Simulation summary

YNb2Al4 (I4/mmm) was studied in DFT (LDA), where its electronic DOS in a window of about ±0.2 eV centered on the Fermi energy equals 0.575 states/eV per atom.
orthorhombic N3 W1 Y1 (Pmc21) was studied in PET-MAD-S 1.6 (machine-learned potential), where its formation energy from the elements equals -1.23 eV/atom.
Within PBEsol+DMFT, rhombohedral In1 O2 V1 (R-3m) is found to have a largest paramagnetic-state d-shell local moment at long times of 1.903 μ_B and a maximum instantaneous local moment of a d shell of 2.136 μ_B.
Within SG4, monoclinic Br4 Cl2 Cs1 Li1 Sn1 (C2) (-3% (001) biaxial strain, out-of-plane dimension fixed) is found to have an E(ε) − E(0) of 6.059 meV per atom and an average in-plane stress (tensile positive) of -0.912 GPa.
Within WC, cubic As1 Cu4 Pd1 (F-43m) is found to have a volume per atom of 13.1 Å3/atom.
Within DFT (r2SCAN), monoclinic As1 Ga5 N2 Sb2 (Cm) is found to have a mean distance between the Ga site and its first-shell neighbors of 2.048 Å.
Within DFT (LDA), trigonal C1 Zr2 (P-3m1) (lattice fixed to that of Nb2C) is found to have an electronic DOS in a window of about ±0.2 eV centered on the Fermi energy of 0.724 states/eV per atom and a ⟨vF⟩ of 3.556 10⁵ m/s.
Within LC-ωPBE, tetragonal As4 Mg1 Sn2 Zn1 (I-4) (+2% (100) biaxial strain, out-of-plane dimension fixed) is found to have a theoretical band-gap energy of 5.18 eV.
tetragonal Co1 Ge2 Ir1 Y1 (I-4m2) was studied in HISS, where its electronic DOS in a window of about ±0.2 eV centered on the Fermi energy equals 0.203 states/eV per atom.
Cs2PbZnF6 (Fm-3m) was studied in DFT (r2SCAN), where its wavenumber of the lowest-lying optical phonon at the Brillouin zone centre (negative if imaginary) equals 72.11 1/cm, its one-third of the trace of the high-frequency dielectric tensor equals 2.732, its n_avg (long-wavelength limit, mean over directions) equals 1.653 and its Δn (ne − no) equals 0.000.
tetragonal Ca1 Pt1 Si1 (P4/nmm) was studied in hybrid DFT (HSE06), where its theoretical band-gap energy equals 0.00 eV.
Within DFT (LDA), cubic F6 Mg1 Si1 (Fm-3m) is found to have a volume per atom of 11.8 Å3/atom.
Within hybrid DFT (HSE06), tetragonal K3 Na1 S2 (P-4m2) is found to have a volume per atom of 31.6 Å3/atom.
Experimentally, SnTiO3 (R-3) has a band gap of 1.82 eV (powder, diffuse reflectance). Within hybrid DFT (HSE06), ilmenite-type SnTiO3 (R-3) is found to have a theoretical band-gap energy of 2.32 eV.
Within DFT (r2SCAN), rhombohedral O6 Pb1 Sn2 Sr1 (R3) is found to have an average nearest-neighbor distance ⟨dNN⟩ of 2.134 Å, a unit-cell edge length a of 5.577 Å, a lattice constant c of 16.86 Å, an average distance from Pb to its 3 nearest neighbors of 2.356 Å and an average distance from Sr to its 3 nearest neighbors of 2.425 Å.
Within hybrid DFT (HSE06), trigonal Cd1 Hg1 S1 Se1 (P3m1) is found to have a theoretical minimum direct energy gap of 0.502 eV and a hole effective mass (harmonic mean over directions) of 0.191 mₑ.